ZrGa2-type TiAl₂, +2.4% [100] uniaxial strain, lateral dimensions fixed; DFT (PBE) (remark: without LO-TO splitting); highest-frequency Γ mode without LO–TO splitting 339 1/cm
SnSi3O8 (space group Immm), -1.5% biaxial strain in the (010) plane; DFT (PBEsol); a 5.571 Å; unit-cell edge length b 6.100 Å; lattice constant c 6.158 Å; density 5.252 g/cm3; average nearest-neighbor distance ⟨d_NN⟩ 1.788 Å; shortest Si–X distance (X in the first shell) 1.758 Å
W₃MoS₃Se₅ (space group P3m1), (0001) biaxial strain, ε = -1.2%; GFN1-xTB (tight binding); hole effective mass (harmonic mean over directions) 1.873 m0
Cr₅FeSe₃Te₃ (space group P3m1), (0001) biaxial strain, ε = -0.5%; DFT (PBEsol); electronic density of states near the Fermi level (within about 0.4 eV) 0.743 states/eV per atom; spin polarization P close to the Fermi level 20.77 %; maximum local spin moment 3.191 Bohr magnetons; E_strained − E_unstrained 0.391 meV per atom; mean biaxial stress (tension positive) -0.586 GPa
Li₂VGaO₄ (space group P2/m); DFT (PBEsol) (remark: doubtful: it includes the strain energy of another functional's geometry); formation energy -2.23 eV/atom
ordered Sc₀.₇₅Al₀.₂₅N (space group R-3m); DFT (PBEsol); formation energy -1.84 eV/atom
In₂Al₂GaP₅ (space group C2); PET-OMat-S (machine-learned potential); Hill-averaged shear modulus G_H 40.56 GPa; Young's modulus E in the Hill approximation 102.4 GPa
Pb2ZrSnO6 (space group R3m); revPBE; formation energy -1.79 eV/atom
NiSi₃P₄ (space group I-42m), pressurized to 6 GPa; DFT (r2SCAN); V/N 16.5 Å³ per atom; vs observed: NiSi3P4 (I-42m) at ambient pressure: volume = 17.22 Å³/atom (diffraction)
GaTaO₄ (space group P3₁21); DFT (LDA); V/N 16.9 Å³ per atom
HfZrTiN₃ (space group Imm2), -1.5% [100] uniaxial strain; SevenNet-l3i5 (machine-learned potential); E_strained − E_unstrained 2.492 meV per atom; uniaxial stress σ (positive in tension) -4.744 GPa
Au₃CuSn₄ (space group P-3m1); DFT (PBEsol); V/N 21.4 Å³ per atom
BiSbSTe₂ (space group R3m), +2% (0001) biaxial strain, out-of-plane dimension fixed; PBE+D3(BJ); average nearest-neighbor distance ⟨d_NN⟩ 2.952 Å; shortest Bi–X distance (X in the first shell) 3.049 Å; longest Bi bond length in the first coordination shell 3.298 Å
Ag (space group Fm-3m); optB88-vdW; electronic density of states near the Fermi level (within about 0.2 eV) 0.276 states/eV per atom; avg. Fermi velocity v_F 14.09 10⁵ m/s
cubic Mg₂Sn; SevenNet-0 (machine-learned potential); V/N 26.4 Å³ per atom; vs observed: volume = 25.73 Å³/atom (diffraction)
LaSc₂LuO₆ (space group R3); r2SCAN+D3(BJ)-ATM; formation energy -3.84 eV/atom